{"compound": "VS2", "space_group": "P63mc", "method": "HSE06+D3(BJ)", "remark": "doubtful", "ΔH_f [eV per atom]": -1.1}
{"compound": "Sn2GaSbS5", "space_group": "#160", "method": "r2SCAN+rVV10", "remark": "doubtful: it relaxed to a cell whose proportions differ from the given one's by over 8%", "ΔH_f [eV per atom]": -0.5}
{"compound": "Sb2Te3", "space_group": "Pnma", "method": "r2SCAN+D3(BJ)", "ΔH_f [eV per atom]": -0.1, "experiment": "Sb2Te3 (rhombohedral, R-3m): formation enthalpy = -56.5 kJ/mol (298 K)"}
{"compound": "Ba2SrIn", "space_group": "P4/mmm", "method": "DFT (r2SCAN)", "ΔH_f [eV per atom]": -0.3}
{"compound": "IrCu2Al4", "space_group": "Cmmm", "method": "DFT-PBEsol", "ΔH_f [eV per atom]": -0.5}
{"compound": "CdPb2HgSTe3", "space_group": "#6", "method": "rSCAN", "ΔH_f [eV per atom]": -0.4}
{"compound": "Ra2MgCaSe4", "space_group": "#10", "method": "PET-MAD-S 1.6+D3(BJ) (machine-learned potential)", "ΔH_f [eV per atom]": -2.0}
{"compound": "CaZn2AlSi", "space_group": "#119", "method": "r2SCAN+SOC", "ΔH_f [eV per atom]": -0.3}
{"compound": "TaSi4GeC4", "space_group": "#8", "method": "DFT (r2SCAN)", "ΔH_f [eV per atom]": 0.1}
{"compound": "In2SeCl4", "space_group": "#139", "method": "rev-vdW-DF2", "ΔH_f [eV per atom]": -0.7}
{"compound": "Hf3Al5B", "space_group": "#155", "method": "OFR2", "ΔH_f [eV per atom]": -0.2}
{"compound": "ZrCoPtZn", "space_group": "#216", "method": "MACE-MPA-0 (machine-learned potential)", "ΔH_f [eV per atom]": -0.5}
{"compound": "Mg3SeO2", "space_group": "#36", "method": "DFT-PBEsol", "ΔH_f [eV per atom]": -2.2}
{"compound": "strontium metavanadate (SrV2O6)", "space_group": "#12", "method": "WC", "remark": "doubtful: it includes the strain energy of another functional's geometry", "ΔH_f [eV per atom]": -2.6}
{"compound": "PtZnSi4N4", "space_group": "P42/mcm", "method": "r2SCAN+rVV10", "ΔH_f [eV per atom]": 0.7}
{"compound": "Sc2TiZnC", "space_group": "P4/mmm", "method": "DFT (r2SCAN)", "ΔH_f [eV per atom]": -0.6}
{"compound": "TiCuZn", "space_group": "P4mm", "method": "DFT (r2SCAN)", "ΔH_f [eV per atom]": -0.1}
{"compound": "RbLi2Bi", "space_group": "#225", "method": "DFT (r2SCAN)", "ΔH_f [eV per atom]": -0.5}
{"compound": "TaNbAu10", "space_group": "#12", "method": "PET-OMat-S (machine-learned potential)", "ΔH_f [eV per atom]": 0.0}
{"compound": "KNaAg2Se2", "space_group": "#164", "method": "DFT (r2SCAN)", "ΔH_f [eV per atom]": -0.8}
{"compound": "LaRhF6", "space_group": "#148", "method": "SevenNet-0 (machine-learned potential)", "ΔH_f [eV per atom]": -2.8}
{"compound": "Au2CdHfSe2Te2", "space_group": "Fmm2", "method": "DFT-PBEsol", "ΔH_f [eV per atom]": -0.3}
{"compound": "IrPt2Al3", "space_group": "Cmmm", "method": "r2SCAN+rVV10", "ΔH_f [eV per atom]": -1.0}
{"compound": "Ti4PAsBiSb", "space_group": "#10", "method": "MACE-MPA-0 (machine-learned potential)", "ΔH_f [eV per atom]": -0.7}
{"compound": "MgTlAlSeTe3", "space_group": "#1", "method": "r2SCAN+D3(BJ)-ATM", "ΔH_f [eV per atom]": -0.6}
{"compound": "Y2Pt3PdAl2", "space_group": "P3m1", "method": "DFT (r2SCAN)", "ΔH_f [eV per atom]": -1.2}
{"compound": "Y2HfP3", "space_group": "#139", "method": "revTPSS", "ΔH_f [eV per atom]": -1.6}
{"compound": "Pb2ZrNbO6", "space_group": "#160", "method": "r2SCAN+rVV10", "ΔH_f [eV per atom]": -2.5}
{"compound": "Y2ZnAl3", "space_group": "#194", "method": "vdW-DF3-opt2", "ΔH_f [eV per atom]": -0.5}
{"compound": "LiPtF6", "space_group": "#148", "method": "r2SCAN+D3(BJ)+SOC", "ΔH_f [eV per atom]": -1.8}
{"compound": "L12 Pt3Ga", "method": "DFT (r2SCAN)", "ΔH_f [eV per atom]": -0.5, "experiment": "formation enthalpy = -165 kJ/mol (powder, direct synthesis calorimetry at 1373 K)"}
{"compound": "Ti3InC2 MAX phase", "method": "DFT-PBEsol", "ΔH_f [eV per atom]": -0.8}